Calculated properties

| Crystal | Space group | System | Method | Remark | Result | measured |
|---|---|---|---|---|---|---|
| GaCdSbTe(11-20) slab | R3m, #160 | 8.8 Å film | HSE12s | - | calculated band gap 1.7 eV | - |
| AlIn5As6 | P-1, #2 | neutral Al_i defect, 36-atom cell | r²SCAN+D3(BJ) | - | D(E) averaged from about 0.4 eV below to about 0.4 eV above E_F 0.373 states/eV per atom | - |
| LuH2Br | - | neutral V_Br defect in a sheet, 32-atom cell | HSE | - | calculated maximum gap around the Fermi energy 1.126 eV; calculated HOMO-LUMO gap 1.126 eV; net spin magnetic moment per cell 1 μ_B; largest on-site spin moment 0.108 μ_B | - |
| Sc5Si2Te | Fmmm | P substituting for Te, 1 in 4 | r²SCAN | - | D(E) averaged from about 0.4 eV below to about 0.4 eV above E_F 1.149 states/eV per atom | - |
| copper(II) metasilicate (CuSiO3) | Pmma, #51 | - | HSE | not the ground state; doubtful | calculated maximum gap around the Fermi energy 3.804 eV | CuSiO3 (dehydrated dioptase, R-3): band gap = 3.52 eV (powder, 300 K, UV-VIS reflectance) |
| Zr4Hf2CN5 | Pmmm, #47 | S_N defect (site 1 of 3), 1 in 20 | r²SCAN | - | D(E) averaged from about 0.4 eV below to about 0.4 eV above E_F 0.311 states/eV per atom | - |
| CsPdTe | C2/m | neutral Cs vacancy, 36-atom cell | AM05 | - | D(E) averaged from about 0.4 eV below to about 0.4 eV above E_F 0.524 states/eV per atom | - |
| Ge7S2SeTe4 | Cm, #8 | neutral Te_i defect, 42-atom cell | HISS | - | calculated maximum gap around the Fermi energy 0.408 eV; calculated HOMO-LUMO gap 0.000 eV | - |
| PdRh4Pt3Ag4 | Cm | - | GGA-PBEsol | - | volume 15 Å3/atom | - |
| Au2Cu2Sn3Bi | P3m1 | (11-20) surface, 8.6 Å film | HSE | doubtful | D(E) averaged from about 0.2 eV below to about 0.2 eV above E_F 0.325 states/eV per atom | - |
| MoV2Ge6(001) slab | C222, #21 | 13.2 Å film | HSE | - | D(E) averaged from about 0.2 eV below to about 0.2 eV above E_F 0.246 states/eV per atom; degree of spin polarisation around E_F -51.71 %; largest on-site spin moment 2.411 μ_B | - |
| Fe3Ti2As2 | R3m, #160 | - | r²SCAN | - | ΔH_f -0.4 eV atom⁻¹ | - |